We ran DFT-HSE06 on wurtzite Si₀.₅Ge₀.₅ (P6₃mc, #186) (+1.2% shear strain between [11-20] and [0001]) (remark: without LO-TO splitting) and found that its highest-frequency Γ mode without LO–TO splitting is 420 cm^-1. Measurements on Si0.5Ge0.5 (diamond-type random alloy, Fd-3m) find a highest zone-centre phonon of 490 cm⁻¹ (film, 300 K, Raman scattering).

We ran PET-OMAD-S (machine-learned potential) on In5NP3As (Imm2) and found that its formation enthalpy is -0.08 eV per atom.

We ran DFT-HSE06 on ZrIrCoAl (F-43m) (+2.4% biaxial strain in the (001) plane, other dimensions held) and found that its calculated VBM–CBM gap is 0.00 eV.

When trigonal K₂FrF₃ (P-3m1, #164) is calculated with DFT-PBEsol, the C33 is 43.44 GPa, the C44 is 18.04 GPa, the Voigt-Reuss-Hill Poisson ratio ν_VRH is 0.280, the longitudinal wave velocity of the polycrystalline aggregate is 3.273 km/s, the transverse elastic wave velocity in the polycrystal is 1.811 km/s and the θD from the mean sound velocity is 215.4 K.

We ran DFT-PBEsol on tetragonal MgCa₂NP (P4/mmm, #123) (remark: without LO-TO splitting) and found that its highest-frequency Γ mode without LO–TO splitting is 592 cm^-1.

We ran DFT-HSE06 on tetragonal In₄CuIr (P4/mmm, #123) and found that its lowest Γ-point phonon frequency excluding acoustic modes (imaginary reported as negative) is 77.05 cm^-1.

We ran WC on tetragonal Hg₃La₂Ba (P4/mmm, #123) and found that its cell volume per atom is 29.0 Å³/atom.

We ran DFT-PBEsol on Sr2CdO3 (Imm2) and found that its θD from the mean sound velocity is 403.4 K.

We ran DFT-HSE06 on monoclinic TiV₄O₈ (C2/m, #12) (on the lattice of Al4TiO8) and found that its maximum local spin moment is 1.637 μB.

We ran ωB97X on Ba5SnS6 (C2/m) and found that its calculated VBM–CBM gap is 6.86 eV.

We ran GFN1-xTB (tight binding) on rhombohedral graphite (C) (at 2 GPa) and found that its cell volume per atom is 8.0 Å³/atom. Measurements on C (R-3m) at ambient pressure find a volume of 8.74 Å³/atom (diffraction).

When cubic PtMgLiP (F-43m, #216) is calculated with DFT-r2SCAN, the cell volume per atom is 14.2 Å³/atom.

We ran PET-OMAD-S (machine-learned potential) on trigonal Hg₂Cd₃MgS₆ (P3m1, #156) and found that its formation enthalpy is -0.62 eV per atom.

When MgTa2O6 (P42/mnm) (+1.6% uniaxial strain along [110]) is calculated with DFT-r2SCAN, the lowest Γ-point phonon frequency excluding acoustic modes (imaginary reported as negative) is -30.10 cm^-1.

When cubic SnAgSb (F-43m, #216) is calculated with PET-OMat-S+D3(BJ) (machine-learned potential) (remark: without LO-TO splitting), the highest-frequency Γ mode without LO–TO splitting is 115 cm^-1.

When trigonal Ga₂ZnCu₂Mg (P-3m1, #164) (on the lattice of MgIr2ZnGa2) is calculated with r2SCAN+SOC, the calculated VBM–CBM gap is 0.00 eV.